DFT results

formula; symmetry; case; experiment; theory; remark; result
CaZn2Ga2P4; R-3m; -; -; r²SCAN; -; net magnetization 0.00 μB/atom
monoclinic Pb2Mn3Se3Br4; C2/m; -; -; r2SCAN+U+rVV10; -; "mass density 6.07 g/cm^3; E_hull (compound itself excluded from the hull) 21 meV atom⁻¹"
rhombohedral Bi6MoO12; R-3; -; -; r²SCAN; -; "mass density 8.75 g/cm^3; E_hull (compound itself excluded from the hull) 31 meV atom⁻¹; cohesive energy 4.29 eV/atom"
LaPd2O3; Pmmn; -; -; r²SCAN; -; cell volume per atom 14.8 Å³/atom
cubic bismuth (Bi); Im-3m; -; Bi (R-3m): volume 35.07 Å³/atom (78 K, diffraction); r2SCAN+rVV10; -; cell volume per atom 30.6 Å³/atom
NaAu2Tl; Cmcm; (131) surface; -; r²SCAN; perhaps lowered by a distortion; surface formation energy 0.35 J/m^2
orthorhombic YTc4Si2; Cmmm; -; -; r2SCAN+rVV10; -; calculated Eg 0.00 eV
β-Nb2C; P-31m; -; Nb2C (α, orthorhombic): formation enthalpy -0.6436 eV/atom; r²SCAN; -; E_form -0.57 eV/atom
cubic Zr3TaC4; Pm-3m; -; -; r²SCAN; -; E_form -0.93 eV/atom
Zr3V5Si; C2/m; -; -; r²SCAN; -; "RMS Fermi velocity vF,rms 1.47 10⁵ m/s; a-axis plasma energy ħω_p 1.90 eV; unscreened plasma frequency along b 2.36 eV; c-axis plasma frequency 1.62 eV"
PbDyBi3Si3O13; P21; -; -; HSE; 4f levels left out; calculated Eg 4.30 eV
Rb2HfO3; Cmce; -; -; r2SCAN0, of the electrons alone, at long wavelengths; -; "birefringence 0.022; RI 1.605"
trigonal InSiSe3; P-31m; -; -; r2SCAN+rVV10; -; "mass density 5.05 g/cm^3; E_hull (compound itself excluded from the hull) -52 meV atom⁻¹; cohesive energy 3.73 eV/atom"
β-silicon nitride; P63/m; -; Si3N4 (amorphous): band gap 5.0 eV (approximate value); HSE; -; calculated Eg 5.79 eV
rhombohedral Tl4(TeO3)3; R3; -; -; HSE; -; E_form -0.85 eV/atom
Y4Be4Al3Si; P-6m2; spin-orbit: if heavy; -; r²SCAN; -; "Allen-Dynes logarithmic average frequency ωln (r2SCAN, any SOC correction included) 18.4 meV; London magnetic penetration depth of the defect-free crystal (r2SCAN plus any SOC correction) 60 nm; ξ0 (clean limit, r2SCAN + any SOC correction) 50 nm; relative spread of the superconducting gap over the Fermi surface (r2SCAN, with any SOC correction) 62 %; electron–phonon coupling constant times mean square phonon energy (r2SCAN, including any spin–orbit correction) 506 meV²"